Simulation summary

With r2SCAN, we obtain for CaPd (#221) (constrained to the CaHg lattice) a density of states within about 0.2 eV of the Fermi level of 0.380 states/eV per atom.
As measured, Si0.5Ge0.5 (diamond-type random alloy, Fd-3m) has a highest zone-centre phonon of 490 cm⁻¹ (film, 300 K, Raman scattering). With PBE, we obtain for ordered Si0.5Ge0.5 (#164) (under biaxial strain of +4.5% in the (0001) plane) (remark: without LO-TO splitting) a top optical phonon of 408 cm-1.
Calculations on TaRuCoAl (#99) with PBEsol yield a volume of 13.6 Å³/atom.
Calculations on Nb2W5 (#12) with r2SCAN yield a volume of 16.3 Å³/atom.
With MACE-MPA-0 (machine-learned potential), we obtain for CoFe2 (#65) a volume of 11.7 Å³/atom.
As measured, HgSe (zinc blende, F-43m) has a hole mass of 0.78 m_e (single value). Calculations on cinnabar-type mercury selenide with SCAN yield a hole mass (harmonic mean over directions) of 1.205 m_e.
Calculations on monoclinic InSe (C2/m) with LDA yield a shear modulus (Hill average) of 18.28 GPa, a Young's modulus (Hill average) of 46.49 GPa and a Poisson's ratio (Hill average) of 0.272.
Calculations on GaPSe4 (#82) (under biaxial strain of -2.4% in the (001) plane) with HSE06@PBE yield a calculated smallest direct gap of 2.800 eV.
Calculations on In2GaN3 (#156) (under biaxial strain of -1.5% in the (0001) plane) with GFN1-xTB (tight binding) yield a volume of 15.4 Å³/atom.
With optB88-vdW, we obtain for PtPdGeSi (#11) (+1% (100) biaxial strain, out-of-plane dimension fixed) a calculated band gap of 0.00 eV.
Calculations on FeCo2As2O9 (#108) with r2SCAN yield a largest spin moment on one atom of 3.360 μB.
With PBE, we obtain for alpha-titanium aluminum carbide 312 (uniaxial strain ∥ [0001]: -1.5%) a density of states within about 0.4 eV of the Fermi level of 0.319 states/eV per atom, an energy relative to the unstrained cell of 2.836 meV/atom and a uniaxial stress, positive in tension of -4.203 GPa.
Calculations on Ag3Bi2SbS6 (#164) with PET-OMat-S (machine-learned potential) yield a volume of 22.2 Å³/atom.
Calculations on Ba2MgTe3 (#174) with PBEsol yield an energy of formation of -1.08 eV/atom.
With PBE+D3(BJ), we obtain for Ag2PbSnSe4 (#82) a volume of 30.6 Å³/atom.
Calculations on hexagonal boron nitride (under uniaxial strain of +1.6% in the [1-100] direction, other dimensions fixed) with rev-vdW-DF2 yield a mean distance to the nearest neighbour of 1.457 Å, a shortest distance from N to its first shell of neighbours of 1.457 Å and a longest distance from N to its first shell of neighbours of 1.468 Å.